Simulation summary

Q: What does r²SCAN give for AuPd4La2Ge3 (P-4m2)?
A: The average Bader charge of La is 1.66 e, the average Bader charge of Pd is -0.65 e, the average Bader charge of Au is -0.59 e and the average Bader charge of Ge is -0.05 e.

Task: estimate the r²SCAN result for Cu2Pt3Pd (Fddd).
Answer: interband contribution to ε2 at 3 eV 12 and interband contribution to ε2 at 5 eV 5.0

Task: estimate the r²SCAN result for SrTiP2O8 (C2/m).
Answer: atomic volume 12.9 Å³/atom
Experimentally, SrTiP2O8 (C2/c) has a volume of 12.90 Å³/atom (293 K, diffraction).

Q: What does r²SCAN give for Ga3CuIr4 (I4/mmm)?
A: The G-modulus is 102 GPa, the E is 270 GPa, the ν is 0.32, the density ρ is 16 g/cc, the bulk modulus B is 251 GPa and the A^U is 0.15.

Q: What does r²SCAN give for Ga2Zn4Ag3 (P3m1)?
A: The electron occupation of the 4p subshell per gallium atom is 2.4 and the occupied Ga 4p band center relative to the Fermi level is -4.07 eV.

Q: What does r²SCAN give for kagome iron monostannide?
A: The ωp is 4.89 eV, the rms electron group velocity at EF is 6.15 ×10⁵ m/s, the product of resistivity and mean free path is 14.1 ×10⁻¹⁶ Ω m², the lowest plasma frequency ωp is 4.50 eV, the largest principal plasma frequency is 5.57 eV and the ρ × λ (best axis) is 10.4 ×10⁻¹⁶ Ω m².
Experimentally, it has a plasma energy of 1.62 eV (in the basal plane, by optical reflectivity, on a single crystal).

Task: estimate the r2SCAN+rVV10 result for CrZn2Tl2Se4 (C2/m).
Answer: hull distance 55 meV per atom, cohesion energy 3.15 eV atom⁻¹, density ρ 6.89 g/cc and formation energy with SOC -0.600 eV atom⁻¹

Q: What does r²SCAN give for Zn3Rh4V (R-3m)?
A: The ΔHf is -0.52 eV atom⁻¹.

Task: estimate the r²SCAN result for BiCo6La12 (Im-3).
Answer: ωp 1.93 eV, rms electron group velocity at EF 2.64 ×10⁵ m/s, product of resistivity and mean free path 37.3 ×10⁻¹⁶ Ω m² and degree of transport spin polarisation 10 %

Task: estimate the r²SCAN result for HfCrCuS4 (P2/m).
Answer: S 3p-band center vs. VBM (occupied states) -3.54 eV

Q: What does r²SCAN give for IrBa2KO4 (I4/mmm)?
A: The site-averaged Ir spin moment (incl. induced contributions) is 1.97 μB.

Q: What does r²SCAN give for TlMgLi2 (Fm-3m)?
A: The L* is 87, the redness (a*) is -9, the b* (CIELAB color) is -5 and the colour coordinate C* (CIELAB) is 10.

Q: What does r²SCAN give for ZnRh4Sc5 (P4/mmm)?
A: The ΔHf is -0.94 eV atom⁻¹.

Q: What does HSE06 give for K2CaZn2Se4 (C2/m)?
A: The calculated energy gap is 2.77 eV.

Task: estimate the r2SCAN+rVV10 result for CuBiP2Se6 (R-3).
Answer: VB1–VB2 splitting 0.03 eV

Q: What does r²SCAN give for In6Sr5 (P-6m2)?
A: The 400–700 nm absorption cross section per volume of a sphere in water in the small-particle limit is 22 μm²/μm³ and the 700–1350 nm absorption cross section per volume of a sphere in water in the small-particle limit is 5.8 μm²/μm³.